nickel(II) sulfide (Fm3̄m) was studied in PBE (remark: doubtful: it includes the strain energy of another functional's geometry), where its heat of formation equals -0.20 eV per atom. Experiment gives NiS (α) a formation enthalpy of -82 kJ/mol.
Within TPSS, an Y_{Ca} center in HfMg₄Ca (P6̄m2) (16.7% Y substitution) is found to have an electronic DOS in a window of about ±0.4 eV centered on the Fermi energy of 0.988 states/eV per atom.
A Sb_{Si} center in SiGe₃C₄ (P4̄3m) (substitution level 1/4) was studied in PBEsol (remark: doubtful: the moment doesn't fit the electron count, so bands are partly filled on this k-mesh), where its total spin magnetic moment of the cell equals 0.546 Bohr magnetons and its max. atomic spin moment ms equals 0.014 Bohr magnetons.
Within HSE03, the (11-20) surface of SnSi3 (P3m1) (4.1 Å film, hydrogen-capped) is found to have an IP of 5.84 eV.
Within PBE, C substituting for N in willemite-II Si3N4 (I-43d) (1 in 16) is found to have a total spin magnetic moment of the cell of 1 Bohr magnetons and a max. atomic spin moment ms of 0.221 Bohr magnetons.
A V_{Al}⁰ center in GaAl₃N₄ (Pm3̄m) (periodic cell with 32 atoms) was studied in HSEsol (remark: doubtful: the moment doesn't fit the electron count, so bands are partly filled on this k-mesh), where its computed maximum bandgap in the neighbourhood of the Fermi energy equals 2.796 eV, its computed energy separation between the highest filled and lowest empty states equals 0.000 eV, its total spin magnetic moment of the cell equals 1.247 Bohr magnetons and its max. atomic spin moment ms equals 0.100 Bohr magnetons. When Al0.75Ga0.25N (alloy, wurtzite, P63mc) is measured, the band gap is 5.25 eV (film, 300 K, deep-UV photoluminescence).
Ga₄CdMgO₈ (F4̄3m) was studied in PBEsol, where its cell parameter a equals 8.511 angstrom, its crystal density equals 5.857 g/cm^3, its average nearest-neighbor distance equals 2.009 angstrom and its average distance from Ga to its 6 nearest neighbors equals 2.010 angstrom.
Within PBE, the (11-20) surface of CuAl7 (R-3m) (4.3 Å film) is found to have an electronic DOS in a window of about ±0.2 eV centered on the Fermi energy of 0.390 states/eV per atom.